Measurements on BaSn5 (P6/mmm) find a superconducting temperature of 4.4 K (roughly, by magnetisation and heat capacity, on a single crystal). Within isotropic Eliashberg theory in PBEsol, BaSn$_{5}$ in P6/mmm, hexagonal is found to have an isotropic Eliashberg T$_{c}$ of 3.0 K. Within r2SCAN, Ca$_{3}$Y$_{5}$Cu$_{2}$Zn$_{2}$ in P4/mmm, tetragonal is found to have a density of 4.16 g/cm3 and an E$_{coh}$ per atom of 3.30 eV per atom. Within r2SCAN+D4, CuSc(CN$_{2}$)$_{2}$ in R$\bar{3}$m, rhombohedral is found to have a static ε$_{r}$ of 10.0. Within r2SCAN+rVV10, TlNbCl$_{6}$ in C2/c, monoclinic (remark: without LO-TO splitting) is found to have a highest Γ-point phonon frequency of 383 1/cm. Within r2SCAN, Ti$_{3}$N$_{2}$H in P$\bar{3}$m1, trigonal is found to have a formation enthalpy of -1.47 eV per atom. As measured, Li3BN2 (P42/mnm) has a formation enthalpy of -534.5 kJ/mol (high-temperature oxide melt drop solution calorimetry). Within r2SCAN, Li$_{3}$BN$_{2}$ (lithium boronitride) in P4$_{2}$/mnm, tetragonal is found to have a formation enthalpy of -0.96 eV per atom. Experimentally, ThO2 (Fm-3m) has a density of 10 g/cm³ (face-centred cubic) and a cohesive energy of 8.022 eV per atom (heats of formation). cubic thorium(IV) oxide was studied in r2SCAN, where its density equals 9.98 g/cm3, its decomposition energy ΔE$_{d}$ (compound minus competing phases) equals -367 meV atom⁻¹ and its E$_{coh}$ per atom equals 8.07 eV per atom. Li$_{3}$VO$_{4}$ (trilithium vanadate) in Pmn2$_{1}$, orthorhombic was studied in r2SCAN, where its max. k_t² equals 7.2 %, its maximum longitudinal piezoelectric strain coefficient equals 10.8 pC/N, its maximum longitudinal piezoelectric stress coefficient equals 0.71 C/m², its largest thin-film transverse piezoelectric coefficient e31,f equals 0.64 C/m², its highest longitudinal piezoelectric g constant equals 144.3 mV m/N and its maximum energy harvesting figure of merit e$_{31}$,f²/ε equals 5.9 GPa. In the lab, Sc3SnB (Pm-3m) shows a volume of 19.10 Å³/atom (diffraction). Within PBEsol, at 300 K with vibrations, Sc3SnB in Pm-3m is found to have a mean atomic volume at T = 300 K from the PBEsol functional with lattice vibrations of 19.70 Å3/atom. Within isotropic Eliashberg theory in PBEsol, 1T-tantalum carbosulfide is found to have an isotropic Eliashberg T$_{c}$ of 1.3 K. Within r2SCAN+rVV10, Ba$_{2}$Hg$_{3}$ in Immm, orthorhombic is found to have a net magnetization of 0.00 μ_B/atom. PaN$_{2}$ in Fm$\bar{3}$m, cubic was studied in r2SCAN, where its density equals 10.77 g/cm3, its decomposition energy ΔE$_{d}$ (compound minus competing phases) equals 296 meV atom⁻¹, its E$_{coh}$ per atom equals 6.74 eV per atom and its N(E$_{F}$) equals 0.63 per eV per atom.